lautite (CuAsS); PET-OMAD-S (machine-learned potential); volume per atom: 19 Å³/atom [lab value: volume 19.35 Å³/atom (298 K, diffraction)]
LuPb2 (No. 139); GGA-PBE; volume per atom: 29 Å³/atom [lab value: volume 30.03 Å³/atom (diffraction)]
ScYAl2O6 (No. 164), under an applied pressure of 10 GPa; LDA; volume per atom: 10 Å³/atom
O1-NiO2 (P-3m1), -1.5% biaxial strain in the (0001) plane; r2SCAN+rVV10; volume per atom: 9 Å³/atom
ordered AgCl0.5Br0.5 (No. 38); PET-OMat-S (machine-learned potential) (remark: doubtful: it relaxed to a cell whose proportions differ from the given one's by over 8%); volume per atom: 24 Å³/atom
TaRe (P4/nmm); PET-OMAD-S (machine-learned potential); volume per atom: 16 Å³/atom
ordered LiFeP0.5As0.5 (No. 99), under uniaxial strain of -2.25% in the [001] direction; SevenNet-0 (machine-learned potential); volume per atom: 14 Å³/atom
wurtzite GaP, +3% equibiaxial strain in (0001); GGA-PBEsol; volume per atom: 22 Å³/atom [lab value: unstrained GaP (F-43m): volume 20.24 Å³/atom (diffraction)]
Ge2ZrSnO6 (No. 160), +2% equibiaxial strain in (10-10); GGA-PBEsol; volume per atom: 14 Å³/atom
ScBN2 (P4/mmm); PET-MAD-S 1.6 (machine-learned potential); volume per atom: 9 Å³/atom
SnGe3S4 (Cmmm); GGA-PBEsol; volume per atom: 20 Å³/atom
AgCuMn2Sb2 (No. 115); MACE-MPA-0 (machine-learned potential); volume per atom: 19 Å³/atom
cubic perovskite CsHgCl3, under uniaxial strain of -0.75% in the [110] direction; MACE-MPA-0 (machine-learned potential); volume per atom: 32 Å³/atom [lab value: unstrained CsHgCl3 (Pm-3m): volume 32.20 Å³/atom (diffraction)]
AlB2P3 (No. 63), under an applied pressure of 1.5 GPa; rev-vdW-DF2; volume per atom: 17 Å³/atom
ferruccite (NaBF4) (Cmcm); SevenNet-0+D3(BJ) (machine-learned potential); volume per atom: 12 Å³/atom [lab value: volume 12.11 Å³/atom (diffraction)]
EuBi2S4 (Pnma); PBE+U; volume per atom: 26 Å³/atom
L12 ScIn3; r²SCAN; volume per atom: 23 Å³/atom [lab value: volume 22.18 Å³/atom (diffraction)]
Na3TlF6 (No. 225); SevenNet-0 (machine-learned potential); volume per atom: 17 Å³/atom
MnCoAlSi (No. 216), under uniaxial strain of -0.75% in the [111] direction; vdW-DF-C09; volume per atom: 11 Å³/atom
B2 ScAl, -0.5% equibiaxial strain in (001); optB88-vdW; volume per atom: 19 Å³/atom
Cs2ZnSeSO6 (R-3m), +0.5% biaxial strain in the (0001) plane; LDA; volume per atom: 16 Å³/atom
Ag3Cu3Sn2 (No. 6); GGA-PBEsol; volume per atom: 16 Å³/atom
SnSi9C2 (Cm); LDA; volume per atom: 17 Å³/atom
Zr2Rh4AlAs (No. 166); GGA-PBEsol; volume per atom: 16 Å³/atom
Co2FeSi (No. 225); GGA-PBE; volume per atom: 11 Å³/atom
Zn3STe2 (No. 156); PET-OMat-S (machine-learned potential); volume per atom: 26 Å³/atom
Ti2VCu3 (No. 156), under an applied pressure of 15 GPa; r²SCAN; volume per atom: 12 Å³/atom
ordered InP0.5As0.5 (No. 156); GGA-PBE; volume per atom: 28 Å³/atom
WSeS (No. 8), +1% equibiaxial strain in (001); GFN1-xTB (tight binding); volume per atom: 18 Å³/atom
BaYAgCuO5 (No. 99), +0.5% equibiaxial strain in (001); GGA-PBE; volume per atom: 14 Å³/atom
Ti4CoAl7 (Imm2), -1.5% biaxial strain in the (001) plane; SevenNet-l3i5 (machine-learned potential); volume per atom: 15 Å³/atom
rutile SnO2 (P42/mnm); LDA; volume per atom: 12 Å³/atom [lab value: volume 11.92 Å³/atom (diffraction)]